DFT results

According to GW (G0W0@r2SCAN), Ga substituting for Ta in beta-TaNO (P21/c) (1 in 8) has a calculated largest spacing between adjacent energy levels near the Fermi level of 1.103 eV and a calculated highest occupied to lowest unoccupied eigenvalue gap of 0.589 eV. Experiment gives undoped TaNO (P21/c) a band gap of 2.5 eV.
At the HSE06 level, a substitutional tellurium impurity at the selenium site (Te_Se) in ordered Mg0.75Zn0.25Se (#215) (dopant: Te, 25%) shows a calculated largest spacing between adjacent energy levels near the Fermi level of 2.703 eV and a calculated highest occupied to lowest unoccupied eigenvalue gap of 2.703 eV.
At the LDA level, Bi substituting for Ca in Ca2Al2O5 (Ima2) (1 in 8) shows a calculated largest spacing between adjacent energy levels near the Fermi level of 2.386 eV and a calculated highest occupied to lowest unoccupied eigenvalue gap of 0.385 eV.
At the TPSSh level, a neutral Se-on-Cd antisite (site 3 of 4) in Cd4ZnS4Se (Cm) (30-atom cell) shows a calculated largest spacing between adjacent energy levels near the Fermi level of 1.679 eV and a calculated highest occupied to lowest unoccupied eigenvalue gap of 1.679 eV.
According to vdW-DF2, a substitutional aluminum impurity at the germanium site (Al_Ge) in ZrSr2GeO6 (#225) (1 of 4 replaced) has a calculated largest spacing between adjacent energy levels near the Fermi level of 3.493 eV and a calculated highest occupied to lowest unoccupied eigenvalue gap of 0.000 eV.
According to HSE06, a substitutional rhenium impurity at the copper site (Re_Cu) in hexagonal β-CuCNS (1 of 8 replaced) has a calculated largest spacing between adjacent energy levels near the Fermi level of 1.490 eV and a calculated highest occupied to lowest unoccupied eigenvalue gap of 1.490 eV. In the lab, undoped CuCNS (P63mc) shows a band gap of 3.6 eV.
According to vdW-DF-C09, the neutral zinc vacancy (V_Zn) in GaZnScO4 (#160) (28 atoms per supercell) has a calculated largest spacing between adjacent energy levels near the Fermi level of 2.491 eV and a calculated highest occupied to lowest unoccupied eigenvalue gap of 0.179 eV.
At the HSE06 level, a substitutional selenium impurity at the lithium site (Se_Li) in LiNbO3-type TaLiO3 (1 of 8 replaced) (remark: doubtful) shows a calculated largest spacing between adjacent energy levels near the Fermi level of 1.781 eV. As measured, undoped TaLiO3 (near-stoichiometric ferroelectric TaLiO3, R3c) has an optical gap of 4.7 eV (UV-visible-NIR absorption).
At the r2SCAN+D4 level, the neutral selenium vacancy (V_Se) (next to 1 Al and 2 In) in AlIn4AgSe8 (#111) (28 atoms per supercell) shows a calculated largest spacing between adjacent energy levels near the Fermi level of 0.835 eV and a calculated highest occupied to lowest unoccupied eigenvalue gap of 0.835 eV.
According to TASK, Pb substituting for Ga (site 2 of 3) in InGa3Al4P8 (P1) (1 in 6) has a calculated largest spacing between adjacent energy levels near the Fermi level of 1.078 eV and a calculated highest occupied to lowest unoccupied eigenvalue gap of 0.000 eV.
According to HSE06, Ga2In5P4As3 (#8) has a calculated largest spacing between adjacent energy levels near the Fermi level of 0.621 eV and a calculated highest occupied to lowest unoccupied eigenvalue gap of 0.621 eV.
According to r2SCAN, a neutral Si-on-Ge antisite (site 3 of 4) in Ge5Si3 (Amm2) (48-atom cell) has a calculated largest spacing between adjacent energy levels near the Fermi level of 0.510 eV and a calculated highest occupied to lowest unoccupied eigenvalue gap of 0.510 eV.
At the HSE06 level, a substitutional phosphorus impurity at the antimony site (P_Sb) (site 1 of 5) in Al2Ga5As2Sb5 (#1) (1 of 10 replaced) shows a calculated largest spacing between adjacent energy levels near the Fermi level of 0.824 eV and a calculated highest occupied to lowest unoccupied eigenvalue gap of 0.824 eV.
At the DD-r2SCANH level, PtS (#131) shows a calculated largest spacing between adjacent energy levels near the Fermi level of 1.256 eV and a calculated highest occupied to lowest unoccupied eigenvalue gap of 1.256 eV. In experiments on it, the optical gap is 0.8 eV (300 K, direct).
According to rVV10, the neutral scandium vacancy (V_Sc) (site 2 of 4) in AlSc4YN6 (#6) (24 atoms per supercell) (remark: doubtful: the moment doesn't fit the electron count, so bands are partly filled on this k-mesh) has a calculated largest spacing between adjacent energy levels near the Fermi level of 0.719 eV and a calculated highest occupied to lowest unoccupied eigenvalue gap of 0.000 eV.
At the HISS level, wolframite-type MgWO4 (P2/c) shows a calculated largest spacing between adjacent energy levels near the Fermi level of 5.828 eV and a calculated highest occupied to lowest unoccupied eigenvalue gap of 5.828 eV. In experiments on it, the band gap is 4.95 eV (77 K, excitation threshold of thermally stimulated luminescence).
At the GW (G0W0@r2SCAN) level, ordered Cd0.5Zn0.5Te (#156) shows a calculated largest spacing between adjacent energy levels near the Fermi level of 1.714 eV and a calculated highest occupied to lowest unoccupied eigenvalue gap of 1.714 eV.
According to M05-2X, the neutral selenium vacancy (V_Se) (site 2 of 3) in Sn2Se3 (#9) (30 atoms per supercell) has a calculated largest spacing between adjacent energy levels near the Fermi level of 3.451 eV and a calculated highest occupied to lowest unoccupied eigenvalue gap of 3.451 eV.
At the HSE06+D3(BJ) level, TiS3 (#11) shows a calculated largest spacing between adjacent energy levels near the Fermi level of 1.056 eV and a calculated highest occupied to lowest unoccupied eigenvalue gap of 1.056 eV. As measured, it has a band gap of 1.3 eV.
According to DD-RSH-CAM, Al3Ga5TeSe7 (#156) has a calculated largest spacing between adjacent energy levels near the Fermi level of 1.429 eV and a calculated highest occupied to lowest unoccupied eigenvalue gap of 1.429 eV.
At the r2SCAN0 level, a substitutional selenium impurity at the oxygen site (Se_O) (site 1 of 4) in NbGaO4 (#12) (1 of 24 replaced) shows a calculated largest spacing between adjacent energy levels near the Fermi level of 4.123 eV and a calculated highest occupied to lowest unoccupied eigenvalue gap of 4.123 eV.
At the evGW0@r2SCAN level, a neutral O vacancy (site 2 of 3) in BaSO4 (Pnma) (48-atom cell) shows a calculated largest spacing between adjacent energy levels near the Fermi level of 8.173 eV and a calculated highest occupied to lowest unoccupied eigenvalue gap of 8.173 eV.
According to HSE06, a substitutional copper impurity at the zinc site (Cu_Zn) (site 1 of 2) in Zn2Cd3MgO6 (#6) (1 of 4 replaced) has a calculated largest spacing between adjacent energy levels near the Fermi level of 1.643 eV, a calculated highest occupied to lowest unoccupied eigenvalue gap of 1.643 eV, a total spin magnetic moment of the cell of 1 μB and a largest local spin magnetic moment μ_spin of 0.748 μB.
At the r2SCAN+rVV10 level, a substitutional tin impurity at the yttrium site (Sn_Y) in M'-type TaYO4 (1 of 4 replaced) shows a calculated largest spacing between adjacent energy levels near the Fermi level of 2.162 eV and a calculated highest occupied to lowest unoccupied eigenvalue gap of 0.048 eV. When TaYO4 (P2/c) is measured, the optical gap is 5.1 eV (at an unstated temperature, from absorption and luminescence, on a powder).
At the r2SCAN level, a substitutional indium impurity at the cadmium site (In_Cd) in SnCr2CdO6 (#146) (1 of 4 replaced) shows a calculated largest spacing between adjacent energy levels near the Fermi level of 1.708 eV and a calculated highest occupied to lowest unoccupied eigenvalue gap of 0.000 eV.
According to PBEsol, the neutral potassium vacancy (V_K) in KCsS (#129) (24 atoms per supercell) (remark: doubtful: the moment doesn't fit the electron count, so bands are partly filled on this k-mesh) has a calculated largest spacing between adjacent energy levels near the Fermi level of 2.432 eV and a calculated highest occupied to lowest unoccupied eigenvalue gap of 0.000 eV.
At the SCAN0 level, a substitutional indium impurity at the boron site (In_B) (next to 1 As and 3 P) in Al3B3P4As2 (#8) (1 of 6 replaced) shows a calculated largest spacing between adjacent energy levels near the Fermi level of 1.928 eV and a calculated highest occupied to lowest unoccupied eigenvalue gap of 1.928 eV.
According to HSE06, BiRhMg2O6 (#146) has a calculated largest spacing between adjacent energy levels near the Fermi level of 1.397 eV and a calculated highest occupied to lowest unoccupied eigenvalue gap of 1.040 eV.
According to HSE06, a neutral lithium interstitial defect (Li_i) in CsClF6 (#148) (24 atoms per supercell) has a calculated largest spacing between adjacent energy levels near the Fermi level of 2.767 eV, a calculated highest occupied to lowest unoccupied eigenvalue gap of 2.767 eV, a total spin magnetic moment of the cell of 1 μB and a largest local spin magnetic moment μ_spin of 0.490 μB.
At the CAM-B3LYP level, Ga2GeO5 (#58) shows a calculated largest spacing between adjacent energy levels near the Fermi level of 7.634 eV and a calculated highest occupied to lowest unoccupied eigenvalue gap of 7.634 eV.
According to PBEsol, TiSi2C3 (#8) has a calculated largest spacing between adjacent energy levels near the Fermi level of 1.519 eV and a calculated highest occupied to lowest unoccupied eigenvalue gap of 1.519 eV.
At the HSE06 level, M-type TaGdO4 (#15) shows a calculated largest spacing between adjacent energy levels near the Fermi level of 5.526 eV, a calculated highest occupied to lowest unoccupied eigenvalue gap of 5.526 eV and a largest local spin magnetic moment μ_spin of 6.843 μB.